Calculated properties

Crystal; Space group; System; Theory; Remark; Result; measured
monoclinic GeHf3Si3Zr; Pm; -; PBEsol; -; formation energy -0.88 eV/atom; -
tetragonal Fe2I2O4Sr3; I4/mmm; -; HSEsol; doubtful: the run may have ended in a false, metastable or unconverged electronic or spin state; "electronic DOS in a window of about ±0.4 eV centered on the Fermi energy 0.078 states/eV per atom; spin polarization ratio near the Fermi energy -99.97 %"; -
Ba2AuN; R-3m; -; r²SCAN; -; bulk modulus B0 40 GPa; -
tetragonal Ag2Au5Mg; I4/mmm; (100)-plane biaxial strain: +1.5%, cell clamped out of plane; PET-OMAD-S (machine-learned potential); -; "E(ε) − E(0) 6.233 meV atom⁻¹; ⟨σ∥⟩ (tension positive) 3.845 GPa"; -
rhombohedral ordered Cd0.25Hg0.75Se; R3m; -; r²SCAN; -; "modulus of rigidity (Hill average) 13.90 GPa; Young's modulus (Voigt–Reuss–Hill average) 38.18 GPa; stiffness matrix element C11 74.39 GPa; stiffness matrix element C12 41.23 GPa; stiffness matrix element C13 36.07 GPa; stiffness matrix element C33 78.33 GPa"; -
cubic InMn4Ti; F-43m; -; r²SCAN; doubtful; mean atomic volume 16.7 Å3/atom; -
tetragonal CdNb8; I4/mmm; -; GFN1-xTB (tight binding); -; mean atomic volume 18.9 Å3/atom; -
wurtzite SZn; -; -; PBE0; -; mean atomic volume 19.9 Å3/atom; volume 19.81 Å³/atom (diffraction)
trigonal AlCoRu; P3m1; with the lattice vectors of CoAgAl; PET-OMat-S (machine-learned potential); -; bulk modulus B0 99 GPa; -
monoclinic C6H7N3O3; P2_1/c; (001) biaxial strain, ε = +0.8%; optB88-vdW; doubtful; harmonic mean of the directional hole effective masses 5.215 m_e; -
tetragonal CSe2; P4_2/mnm; -; PET-OMAD-S+D3(BJ) (machine-learned potential); doubtful: it relaxed to a cell whose proportions differ from the given one's by over 8%; mean atomic volume 26.1 Å3/atom; -
γ-N; -; at 4 GPa; HSE06+D3; doubtful: two programs disagree under rVV10; "a-axis length 3.536 Å; shortest N–neighbor distance in the first coordination shell 1.100 Å; longest center-to-vertex distance in the N coordination polyhedron 1.100 Å; ΔV/V0 -29.43 %"; -
rhombohedral NbS2Se2Sn; R3m; at 3 GPa; r²SCAN+D3(BJ); -; "a-axis length 3.489 Å; unit cell dimension c 35.65 Å; calculated density 5.748 g/cm^3; nearest-neighbor distance averaged over all atoms 2.563 Å; ⟨dNN⟩ (Nb site, 6-fold coordination) 2.550 Å"; -
orthorhombic Cd6SSe6Sn2Te; Imm2; -; BLYP; -; theoretical VBM–CBM gap 0.00 eV; -
CsCoS2; R3m; -; PBEsol; -; formation energy -0.66 eV/atom; -
triclinic Br6GaK; P1; -; r²SCAN; -; longest center-to-vertex distance in the K coordination polyhedron 3.885 Å; -
monoclinic CdMg2Te4Zn; Cm; -1% uniaxial strain parallel to [001]; r²SCAN; -; mean atomic volume 32.7 Å3/atom; -
cubic CeNi; Pm-3m; -; PBEsol; -; "electronic DOS in a window of about ±0.2 eV centered on the Fermi energy 2.648 states/eV per atom; Fermi-surface average of vF 1.866 10⁵ m/s; modulus of rigidity (Hill average) 4.40 GPa; Young's modulus (Voigt–Reuss–Hill average) 12.98 GPa; structural energy difference relative to the Cmcm form 92.92 meV atom⁻¹; isotropic Poisson ratio (VRH) 0.476"; -
monoclinic Mg4NiPtS8; C2/m; +0.8% uniaxial strain parallel to [100]; r²SCAN; -; theoretical VBM–CBM gap 0.00 eV; -
tetragonal AsF5Fr2O; I4mm; at 4.5 GPa; PBEsol; -; me* 0.75 m_e; -
Ce2HfO6; P-3m1; -2% uniaxial strain along [0001]; LAK; doubtful; me* 4.60 m_e; -
cubic F6GaY; Fm-3m; -; HSE06; -; "a-axis length 8.126 Å; calculated density 3.375 g/cm^3; nearest-neighbor distance averaged over all atoms 1.929 Å"; -
monoclinic CH3Br; P2_1/c; -; rVV10; doubtful; harmonic mean of the directional hole effective masses 2.972 m_e; -
monoclinic Au2VZr3; Cm; -; r²SCAN; -; formation energy -0.26 eV/atom; -